Computed values

crystal & symmetry & system & functional & remark & result & expt. \\
\hline
fcc Cu & - & - & DFT (PBE) & - & density of states within about 0.4 eV of the Fermi energy 0.325 states/eV per atom & - \\
PtPdTe4 & P-3m1, trigonal & Br substituting for Te (Br_Te) (next to 3 Pt), 1 out of 16 & DFT (PBEsol) & - & substitution energy E_sub 0.44 eV & - \\
Cd3Br4Cl2 & P-1, triclinic & - & rev-vdW-DF2 & - & E_form -1.13 eV atom⁻¹ & - \\
ZrNCl & - & free-standing 2D crystal & DFT (PBEsol) & - & calculated width of the largest electronic gap close to EF 1.901 eV; calculated energy gap between occupied and unoccupied states 1.901 eV & - \\
Hf6Al2CN & C2/m, monoclinic & neutral Hf monovacancy (V_Hf) (next to 1 C and 1 N), 30-atom supercell & r2SCAN meta-GGA & - & maximum host-atom displacement Δr_max 0.108 Å & - \\
WMo(110) & P4/mmm, tetragonal & 6.7 Å thick film & WC & doubtful: it includes the strain energy of another functional's geometry & surface energy per unit area 3.54 J/m^2 & - \\
In4SeS3 & Pm & - & DFT-LDA & - & calculated width of the largest electronic gap close to EF 1.124 eV; calculated energy gap between occupied and unoccupied states 1.124 eV & - \\
ZrTi2N3(001) & Immm, orthorhombic & 9.3 Å thick film & DFT (PBE) & - & density of states within about 0.2 eV of the Fermi energy 0.372 states/eV per atom & - \\
Th2Cu & I4/mcm & - & DFT (PBEsol) & - & cell volume per atom 24.4 Å3/atom & volume 26.00 Å³/atom (diffraction) \\
LiSi2N3(110) & Cmc2_1, orthorhombic & 13.7 Å thick film & PBE+D3(BJ) & - & ionization potential (IP) 5.66 eV & - \\
Zn2SeTe & R3m & neutral Se vacancy, 28-atom cell & r2SCAN meta-GGA & - & average outward breathing displacement of the defect's nearest neighbours -0.003 Å; maximum host-atom displacement Δr_max 0.854 Å & - \\
CoNiSi4 & P-1, triclinic & - & DFT (PBEsol) & - & density of states within about 0.4 eV of the Fermi energy 0.184 states/eV per atom & - \\
Hf4NbC5(110) & I4/mmm, tetragonal & 4.6 Å thick film & DFT (PBEsol) & - & surface energy per unit area 2.06 J/m^2 & - \\
Mg2Sc(10-10) & P6_3/mmc, hexagonal & 11.1 Å thick film & r2SCAN meta-GGA & - & density of states within about 0.2 eV of the Fermi energy 1.124 states/eV per atom & - \\
GaAlN2 & P3m1 & (11-20) surface, 7.8 Å film & HSE06@PBE & - & calculated minimum direct energy gap 3.504 eV & - \\
SnO & - & In substituting for Sn (In_Sn) in a sheet, 25% In doping & PBE+D3(BJ) & - & vacuum work function 4.43 eV & - \\